Simulation summary

According to DFT (PBEsol), LiLa3Ti4O12 in #8 has a density of states within about 0.4 eV of the Fermi level of 0.311 states/eV per atom.
According to HSE06 hybrid DFT, substitutional silicon on the copper site in Cu2GeS3 in #44 (dopant: Si, 25%) has a density of states within about 0.4 eV of the Fermi level of 0.220 states/eV per atom.
According to HSE06 hybrid DFT, substitutional indium on the gallium site in YPd8Ga4 in #12 (1 out of 8) has a density of states within about 0.4 eV of the Fermi level of 0.330 states/eV per atom.
According to r²SCAN+SOC, Hf2Ti2GeSi7 in #5 has a density of states within about 0.4 eV of the Fermi level of 0.326 states/eV per atom.
At the DFT (PBEsol) level, a neutral Ni vacancy in Co3Ni2O8 in C2/m (26-atom cell) shows a density of states within about 0.4 eV of the Fermi level of 0.722 states/eV per atom and a largest spin moment on one atom of 1.173 μB.
According to AM05, La2AgCu3 in Fmmm has a density of states within about 0.4 eV of the Fermi level of 0.683 states/eV per atom.
At the r²SCAN+SOC level, Ta4AgAu in #1 shows a density of states within about 0.4 eV of the Fermi level of 0.778 states/eV per atom.
According to MVS, NbAu2 in #191 has a density of states within about 0.4 eV of the Fermi level of 0.356 states/eV per atom.
At the HSE06 hybrid DFT level, substitutional carbon on the phosphorus site in Ti4N2PSb in #187 (1 out of 4) shows a density of states within about 0.4 eV of the Fermi level of 0.443 states/eV per atom.
According to r2SCAN meta-GGA, Y3C in #71 has a density of states within about 0.4 eV of the Fermi level of 1.026 states/eV per atom.
According to r2SCAN meta-GGA, a neutral vacancy on the germanium sublattice (next to 4 Ir and 5 Ni) in IrNi3Ge2 in #26 (24-atom supercell) has a density of states within about 0.4 eV of the Fermi level of 0.679 states/eV per atom.
According to HSEsol, the neutral gold self-interstitial in Ba2Pt3AuGa4 in #115 (30-atom supercell) has a density of states within about 0.4 eV of the Fermi level of 0.407 states/eV per atom.
At the HSE06 hybrid DFT level, Hf5AlPb2 in #140 shows a density of states within about 0.4 eV of the Fermi level of 0.613 states/eV per atom.
According to optB86b-vdW, Bi substituting for Te (site 5 of 5) in Zr4SnSe5Te5 in P3m1 (1 in 15) has a density of states within about 0.4 eV of the Fermi level of 0.345 states/eV per atom.
According to optPBE-vdW, Ti15Te11Br in Cm has a density of states within about 0.4 eV of the Fermi level of 0.885 states/eV per atom.
According to HSE12s, Ru9Ir5 in #156 has a density of states within about 0.4 eV of the Fermi level of 0.684 states/eV per atom.
According to rev-vdW-DF2, ZrSnSSe3 in #31 has a density of states within about 0.4 eV of the Fermi level of 0.277 states/eV per atom.
At the r²SCAN+SOC level, Au substituting for Pt (9-fold site) in HfPt2NiSi4 in Pm (1 in 8) shows a density of states within about 0.4 eV of the Fermi level of 0.340 states/eV per atom.
According to r2SCAN meta-GGA, La5Ru2Sn in #69 has a density of states within about 0.4 eV of the Fermi level of 0.838 states/eV per atom.
At the optB88-vdW level, Ta3Nb2Au in #65 shows a density of states within about 0.4 eV of the Fermi level of 0.863 states/eV per atom.
According to AM05, substitutional thallium on the aluminum site (site 5 of 5) in La2AuAl7 in #21 (1 out of 21) has a density of states within about 0.4 eV of the Fermi level of 0.368 states/eV per atom.
According to WC, cubic Laves phase EuPt2 has a density of states within about 0.4 eV of the Fermi level of 2.273 states/eV per atom, a spin polarisation near the Fermi level of 74.87 % and a largest spin moment on one atom of 6.638 μB. Measurements on it find an ordered moment of 7 μB (single crystal, for Eu, magnetization).
According to HSE06 hybrid DFT, Ba2Au3Si in #25 has a density of states within about 0.4 eV of the Fermi level of 0.448 states/eV per atom.
At the LDA (VWN) level, beta-MoB shows a density of states within about 0.4 eV of the Fermi level of 0.443 states/eV per atom.
According to HISS, a neutral vacancy on the gallium sublattice (2-fold site) in BaCo2Ga9 in #191 (24-atom supercell) has a density of states within about 0.4 eV of the Fermi level of 0.296 states/eV per atom.
At the OFR2 level, ScS3 in #11 (remark: doubtful) shows a density of states within about 0.4 eV of the Fermi level of 0.181 states/eV per atom.
At the N12 level, a neutral Te vacancy (site 2 of 4) in Hf2ZrSe2Te4 in P3m1 (36-atom cell) shows a density of states within about 0.4 eV of the Fermi level of 0.358 states/eV per atom.
According to DFT (PBEsol), TiTaRuCo5 in #25 has a density of states within about 0.4 eV of the Fermi level of 1.222 states/eV per atom.
At the r2SCAN meta-GGA level, HfZr2Pd4As4 in P1 shows a density of states within about 0.4 eV of the Fermi level of 0.205 states/eV per atom.
According to r2SCAN meta-GGA, a neutral germanium antisite on the aluminum site (next to 6 Al and 8 Co) in Co4Al3Ge in #47 (32-atom supercell) has a density of states within about 0.4 eV of the Fermi level of 0.365 states/eV per atom, a spin polarisation near the Fermi level of 41.72 %, a net spin moment of the cell of 8.311 μB and a largest spin moment on one atom of 0.669 μB.
According to rMS-RPBEl, substitutional lead on the aluminum site in L21 TaCo2Al (1 out of 8) has a density of states within about 0.4 eV of the Fermi level of 0.197 states/eV per atom, a spin polarisation near the Fermi level of 95.90 %, a net spin moment of the cell of 17 μB and a largest spin moment on one atom of 1.155 μB.
According to r2SCAN meta-GGA, Cd substituting for Ag in Co7Ag in P1 (1 in 4) has a density of states within about 0.4 eV of the Fermi level of 0.795 states/eV per atom, a spin polarisation near the Fermi level of -65.27 %, a net spin moment of the cell of 50.18 μB and a largest spin moment on one atom of 1.944 μB.